CuRbO2 (Cmcm), at T = 600 K
functional: r²SCAN
median mean free path (MFP) of heat-conducting phonons: 3.2 nm
median group speed of heat-conducting phonon modes: 3.5 km s⁻¹
median relaxation time of heat-carrying phonons: 0.71 ps

VInO4 (C2/m)
functional: r²SCAN
remark: has imaginary modes; without LO-TO splitting
maximum zone-center phonon frequency (no LO-TO splitting): 937 cm-1
observed: VInO4 (Cmcm): highest zone-centre phonon = 918 cm⁻¹ (Raman)

Sr2Bi2O5 (P21/m)
functional: r²SCAN
highest lattice vibrational frequency: 668 cm-1
maximum longitudinal phonon frequency at the Gamma point: 668 cm-1
phonon band centre: 254 cm-1
equivalent Debye temperature for the first phonon frequency moment: 488 K
largest gap in the phonon spectrum: 124 cm-1
zero-point vibrational energy (ZPVE): 47.3 meV per atom

GaNaCl4 (P212121)
functional: r2SCAN+rVV10 and r2SCAN
wavenumber ν̃ of the most intense IR line: 369 cm-1
IIR of the strongest band: 143 km/mol
total infrared absorption intensity: 777 km/mol
wavenumber of the highest-lying longitudinal polar phonon: 398 cm-1

YF3 (Cmcm), n-type carriers
functional: r2SCAN + SOC
600 K Seebeck coefficient when doped to 1e+18 carriers per cubic centimeter: -650 μV/K
600 K Seebeck coefficient when doped to 1e+19 carriers per cubic centimeter: -452 μV/K
600 K Seebeck coefficient when doped to 1e+20 carriers per cubic centimeter: -260 μV/K
600 K Seebeck coefficient when doped to 1e+21 carriers per cubic centimeter: -111 μV/K

ZnF2 (Pbcn), valence-band holes
functional: r2SCAN + SOC
maximum PF/τ at 300 K: 41 ×10¹⁰ W/(m K² s)
maximum PF/τ at 600 K: 52 ×10¹⁰ W/(m K² s)
maximum PF/τ at 900 K: 54 ×10¹⁰ W/(m K² s)

orthorhombic-I HfO2, at T = 600 K
functional: r²SCAN
lattice thermal conductivity along the a axis: 7.4 W m⁻¹ K⁻¹
b-axis lattice thermal conductivity: 6.3 W m⁻¹ K⁻¹
κ_lat (c axis): 7.1 W m⁻¹ K⁻¹

NiLaB3O7 (Cmme)
functional: r2SCAN+U and HSE06
wavenumber ν̃ of the most intense IR line: 1169 cm-1
IIR of the strongest band: 3281 km/mol
total infrared absorption intensity: 11013 km/mol
wavenumber of the highest-lying longitudinal polar phonon: 1349 cm-1

Mg3K2Cl8 (C2/m)
functional: r2SCAN+rVV10
heat capacity per unit mass at constant volume and 298 K: 0.696 J/(g K)

Mg3CaSi4O12 (C2), valence-band holes
functional: HSE06 + SOC
600 K Seebeck coefficient when doped to 1e+18 carriers per cubic centimeter: 810 μV/K
600 K Seebeck coefficient when doped to 1e+19 carriers per cubic centimeter: 611 μV/K
600 K Seebeck coefficient when doped to 1e+20 carriers per cubic centimeter: 413 μV/K
600 K Seebeck coefficient when doped to 1e+21 carriers per cubic centimeter: 215 μV/K

CrMgO4 (Cmcm), at T = 600 K
functional: r²SCAN
phonon thermal conductivity in the a direction inside one 100 nm grain: 5.3 W m⁻¹ K⁻¹
b-axis lattice thermal conductivity of a single 100 nm grain: 3.3 W m⁻¹ K⁻¹
single-grain lattice thermal conductivity κl (c axis, 100 nm grain): 3.0 W m⁻¹ K⁻¹

GaLi3SiO5 (Pna21), at T = 300 K
functional: r²SCAN
median mean free path (MFP) of heat-conducting phonons: 76 nm
median group speed of heat-conducting phonon modes: 3.6 km s⁻¹
median relaxation time of heat-carrying phonons: 20 ps

La3ONSe2 (C2/m)
functional: r²SCAN
theoretical band gap: 2.18 eV

3R-Lu2CCl2, at T = 600 K
functional: r2SCAN+rVV10
upper cut-off frequency enclosing 50% of the integrated spectral thermal conductivity κ(ω): 59 cm-1
upper cut-off frequency enclosing 90% of the integrated spectral thermal conductivity κ(ω): 166 cm-1

PtMgSr3O6 (R-3c), at T = 300 K
functional: r²SCAN
lattice contribution to the thermal conductivity: 5.3 W m⁻¹ K⁻¹
isotope-pure lattice thermal conductivity (LTC): 5.3 W m⁻¹ K⁻¹
phonon thermal conductivity κph in grains of size 100 nm: 3.9 W m⁻¹ K⁻¹
lattice heat diffusivity: 2.1 mm²/s
constant-volume volumetric heat capacity ρc_v: 2.50 MJ/(m³ K)
heat-capacity-weighted relative anharmonic linewidth (% of phonon frequency): 1.9

CuLaCaSe3 (Cmcm)
functional: r2SCAN+rVV10
E_above_hull: 53 meV per atom
cohesion energy: 4.87 eV/atom
density: 5.34 g/cm^3

Al2MnSe2S2 (C2)
functional: r2SCAN and HSE06
elastic modulus c11: 80.6 GPa
elastic modulus c12: 36.9 GPa
elastic modulus c13: 15.5 GPa
elastic modulus c22: 61.4 GPa
elastic modulus c23: 34.5 GPa
elastic modulus c33: 67.8 GPa

CrAlF6 (R-3), at T = 600 K
functional: r2SCAN+U
3rd-order/2nd-order force ratio in percent for thermal displacements with classical statistics: 22
percent of heat-carrying phonon scattering due to four-phonon processes: 12
100 × κC/(κP + κC): 9

HoLiS2 (R-3m), n-type carriers
functional: r2SCAN + SOC
300 K Seebeck coefficient when doped to 1e+18 carriers per cubic centimeter: -515 μV/K
300 K Seebeck coefficient when doped to 1e+19 carriers per cubic centimeter: -319 μV/K
300 K Seebeck coefficient when doped to 1e+20 carriers per cubic centimeter: -140 μV/K
300 K Seebeck coefficient when doped to 1e+21 carriers per cubic centimeter: -37 μV/K

GaCa (Cmcm)
functional: r²SCAN
ħω_p: 4.2 eV
⟨v_F²⟩^(1/2): 0.62 ×10⁶ m/s
logarithmic moment ωln of the Eliashberg function: 7.2 meV
α²F(ω)/ω-weighted RMS phonon energy: 12 meV
EPC constant λ × second moment of the phonon energy ⟨ω²⟩: 88 meV²
phonon energy at 50% of the integrated e-ph coupling strength λ: 7.8 meV

PdSbTe (P213)
functional: PBEsol + SOC
Eliashberg coupling constant λ: 0.37
proportion of the total e-ph coupling strength λ carried by the three lowest-lying branches: 18 %
critical temperature for superconductivity: 0.11 K
anisotropic Tc: 0.16 K
McMillan Tc: 0.13 K
Allen-Dynes superconducting critical temperature: 0.13 K
observed: PdSbTe (cobaltite type): superconducting temperature = 1.2 K (approximate)

Y4AgBiS8 (R3m), holes
functional: r2SCAN + SOC
600 K Seebeck coefficient when doped to 1e+18 carriers per cubic centimeter: 652 μV/K
600 K Seebeck coefficient when doped to 1e+19 carriers per cubic centimeter: 454 μV/K
600 K Seebeck coefficient when doped to 1e+20 carriers per cubic centimeter: 257 μV/K
600 K Seebeck coefficient when doped to 1e+21 carriers per cubic centimeter: 77 μV/K

CsFeCl3·2H2O (Pcca)
functional: r2SCAN+U
remark: has imaginary modes
lowest phonon frequency ω_min (imaginary shown as negative): -101 cm-1
highest lattice vibrational frequency: 3563 cm-1
maximum longitudinal phonon frequency at the Gamma point: 3563 cm-1

Ta3YN6 (P21/m), n-type carriers
functional: HSE06 + SOC
300 K Seebeck coefficient when doped to 1e+18 carriers per cubic centimeter: -468 μV/K
300 K Seebeck coefficient when doped to 1e+19 carriers per cubic centimeter: -272 μV/K
300 K Seebeck coefficient when doped to 1e+20 carriers per cubic centimeter: -99 μV/K
300 K Seebeck coefficient when doped to 1e+21 carriers per cubic centimeter: -17 μV/K

vulcanite CuTe (Pmmn)
functional: PBEsol + SOC
ħω_p: 5.2 eV
⟨v_F²⟩^(1/2): 0.81 ×10⁶ m/s
density of states at the Fermi level for both spins: 0.35 per eV per atom
Eliashberg coupling constant λ: 0.55
electron–phonon transport coupling constant λtr: 0.86
λtr-weighted median phonon energy: 6.1 meV

VOF3 (P21/c), n-type carriers
functional: HSE06 + SOC
remark: The electrons are so heavy that they may hop rather than move in bands, which the calculation assumes
maximum PF/τ at 300 K: 3.6 ×10¹⁰ W/(m K² s)
maximum PF/τ at 600 K: 2.5 ×10¹⁰ W/(m K² s)
maximum PF/τ at 900 K: 2.1 ×10¹⁰ W/(m K² s)

HfMnSr2S5 (Cmc21), at T = 600 K
functional: r²SCAN
phonon thermal conductivity in the a direction inside one 100 nm grain: 1.2 W m⁻¹ K⁻¹
b-axis lattice thermal conductivity of a single 100 nm grain: 0.54 W m⁻¹ K⁻¹
single-grain lattice thermal conductivity κl (c axis, 100 nm grain): 0.47 W m⁻¹ K⁻¹

TaO2F (Imma)
functional: HSE
ε∞: 3.63
RI: 1.91
refractive index anisotropy (Δn): 0.312
normal-incidence reflectance below the band gap: 0.097
electronic polarizability αe: 6.77 Å³ per formula unit

K2CuVSe4 (Fddd)
functional: r2SCAN+rVV10 and r2SCAN
wavenumber ν̃ of the most intense IR line: 375 cm-1
IIR of the strongest band: 403 km/mol
total infrared absorption intensity: 941 km/mol
wavenumber of the highest-lying longitudinal polar phonon: 393 cm-1

Li6Pb2O7 (P-1)
functional: r²SCAN
remark: without LO-TO splitting
maximum zone-center phonon frequency (no LO-TO splitting): 606 cm-1

Rb2AgCl3 (Pnma)
functional: r2SCAN+rVV10
mean vibrational wavenumber of the Rb sublattice: 77 cm-1
mean vibrational wavenumber of the Ag sublattice: 69 cm-1
mean vibrational wavenumber of the Cl sublattice: 139 cm-1

MnHfO3 (R-3), at 600 K
functional: r2SCAN+U
3rd-order/2nd-order force ratio in percent for thermal displacements with classical statistics: 21
percent of heat-carrying phonon scattering due to four-phonon processes: 16
100 × κC/(κP + κC): 16